{"compound": "ScAlAs2", "space_group": "P4/mmm, No. 123", "method": "PBEsol", "avg. Fermi velocity vF [10⁵ m/s]": 5.901}
{"compound": "CuSiSb2", "space_group": "P4/mmm, No. 123", "method": "PBEsol", "remark": "doubtful", "avg. Fermi velocity vF [10⁵ m/s]": 10.04}
{"compound": "LaIn3", "space_group": "Pm-3m, No. 221", "method": "PBE", "remark": "doubtful", "avg. Fermi velocity vF [10⁵ m/s]": 5.991}
{"compound": "hcp Ir", "space_group": "P63/mmc, No. 194", "system": "+3% biaxial strain in the (11-20) plane", "method": "PBEsol", "remark": "doubtful", "avg. Fermi velocity vF [10⁵ m/s]": 4.938}
{"compound": "Ga3Te", "space_group": "Fm-3m, No. 225", "method": "LDA", "remark": "doubtful", "avg. Fermi velocity vF [10⁵ m/s]": 8.947}
{"compound": "CdI2-type PtSe2", "method": "LDA", "remark": "doubtful", "avg. Fermi velocity vF [10⁵ m/s]": 4.401}
{"compound": "CoSe", "space_group": "P63/mmc, No. 194", "system": "+1% uniaxial strain along [0001]", "method": "PBEsol", "remark": "doubtful", "avg. Fermi velocity vF [10⁵ m/s]": 3.161}
{"compound": "simple cubic Sb", "method": "PBEsol", "avg. Fermi velocity vF [10⁵ m/s]": 16.21}
{"compound": "ZrS", "space_group": "P63/mmc, No. 194", "method": "revPBE", "remark": "doubtful", "avg. Fermi velocity vF [10⁵ m/s]": 3.551}
{"compound": "ZnCuO2", "space_group": "P4mm, No. 99", "method": "r2SCAN", "avg. Fermi velocity vF [10⁵ m/s]": 5.488}
{"compound": "MoCoAl2", "space_group": "P4/mmm, No. 123", "method": "r2SCAN", "avg. Fermi velocity vF [10⁵ m/s]": 4.477}
{"compound": "CdCoO2", "space_group": "R3m, No. 160", "method": "LDA", "remark": "not the ground state", "avg. Fermi velocity vF [10⁵ m/s]": 1.061, "highest spin magnetic moment among all atomic sites [μB]": 2.426}
{"compound": "MgAgAs-type ErNiSb", "system": "-2.25% biaxial strain in the (001) plane", "method": "r2SCAN", "avg. Fermi velocity vF [10⁵ m/s]": 1.138, "highest spin magnetic moment among all atomic sites [μB]": 2.892}
{"compound": "AuCu3-type YSn3", "space_group": "Pm-3m, No. 221", "system": "-2.4% uniaxial strain along [111]", "method": "LDA", "avg. Fermi velocity vF [10⁵ m/s]": 6.928}
{"compound": "Mg2PdZn", "space_group": "P4/mmm, No. 123", "system": "-3% uniaxial strain along [110], other dimensions held", "method": "LDA", "remark": "doubtful", "avg. Fermi velocity vF [10⁵ m/s]": 9.498, "strain energy Es [meV/atom]": 8.242}
{"compound": "4H-Ag", "space_group": "P63/mmc", "system": "+1.5% shear strain between [0001] and [11-20]", "method": "SCC-DFTB (tight binding)", "avg. Fermi velocity vF [10⁵ m/s]": 11.23, "strain energy Es [meV/atom]": 0.123, "shear component of the stress tensor [GPa]": 0.136}
{"compound": "Co2FeAl", "space_group": "Fm-3m", "system": "on the lattice of Co2FeSi", "method": "r2SCAN", "avg. Fermi velocity vF [10⁵ m/s]": 6.920, "highest spin magnetic moment among all atomic sites [μB]": 2.902, "measured": "CoFe0.5Al0.5 (Pm-3m): ordered moment 2.68 μB (film, 10 nm, for Fe, 300 K, XMCD sum rules)"}
{"compound": "Ga2AsBi", "space_group": "P-4m2, No. 115", "method": "PBEsol", "remark": "doubtful", "avg. Fermi velocity vF [10⁵ m/s]": 9.422}
{"compound": "AuCu3-type LaPb3", "method": "RPBE", "remark": "doubtful", "avg. Fermi velocity vF [10⁵ m/s]": 4.896}
{"compound": "B2 PdCu", "method": "PW91", "avg. Fermi velocity vF [10⁵ m/s]": 4.021, "isotropic shear modulus μ (Hill approximation) [GPa]": 41.87, "E_VRH [GPa]": 115.2}
{"compound": "Pr3Tl", "space_group": "Pm-3m, No. 221", "system": "on the lattice of La3Tl", "method": "PBE", "avg. Fermi velocity vF [10⁵ m/s]": 0.500, "degree of spin polarisation around EF [%]": 86.96, "highest spin magnetic moment among all atomic sites [μB]": 2.280}
{"compound": "CrB-type CaSi", "system": "at 4 GPa", "method": "PBE", "remark": "doubtful", "avg. Fermi velocity vF [10⁵ m/s]": 3.426}
{"compound": "FeMnSSe", "space_group": "R3m, No. 160", "system": "+2.4% biaxial strain in the (10-10) plane", "method": "vdW-DF", "avg. Fermi velocity vF [10⁵ m/s]": 2.865, "highest spin magnetic moment among all atomic sites [μB]": 3.705}
{"compound": "InGaNSb", "space_group": "P3m1", "method": "r2SCAN", "remark": "doubtful", "avg. Fermi velocity vF [10⁵ m/s]": 4.505}
{"compound": "rock-salt AgF", "method": "WC", "avg. Fermi velocity vF [10⁵ m/s]": 2.153}
{"compound": "SnPb3", "space_group": "P3m1, No. 156", "method": "r²SCAN+SOC", "avg. Fermi velocity vF [10⁵ m/s]": 4.292}
{"compound": "L12 PtFe3", "space_group": "Pm-3m, No. 221", "method": "r2SCAN", "remark": "doubtful", "avg. Fermi velocity vF [10⁵ m/s]": 3.084}
{"compound": "TiIn", "space_group": "Pm-3m, No. 221", "method": "PBE", "avg. Fermi velocity vF [10⁵ m/s]": 2.414, "degree of spin polarisation around EF [%]": 6.11}
{"compound": "cubic Mn3Ga", "space_group": "Fm-3m, No. 225", "system": "+0.5% biaxial strain in the (001) plane", "method": "PBE", "remark": "not the ground state", "avg. Fermi velocity vF [10⁵ m/s]": 1.493, "highest spin magnetic moment among all atomic sites [μB]": 1.328, "strain energy Es [meV/atom]": 0.065, "⟨σ∥⟩ (tension positive) [GPa]": 0.385, "measured": "unstrained Mn3Ga (D0_22, I4/mmm): ordered moment 3.29 μB (for Mn, 2b site, total magnitude, tilted 21 deg from c-axis, neutron diffraction)"}
{"compound": "HfMoN2", "space_group": "P-3m1, No. 164", "system": "+1.5% uniaxial strain along [1-100]", "method": "PBEsol", "remark": "doubtful", "avg. Fermi velocity vF [10⁵ m/s]": 3.616}
{"compound": "ordered HfGa0.5Al0.5", "space_group": "Cmmm, No. 65", "system": "+1% biaxial strain in the (010) plane", "method": "PBE", "remark": "doubtful", "avg. Fermi velocity vF [10⁵ m/s]": 4.382}
{"compound": "Li2InPb", "space_group": "Fm-3m", "method": "r2SCAN", "remark": "doubtful", "avg. Fermi velocity vF [10⁵ m/s]": 12.40}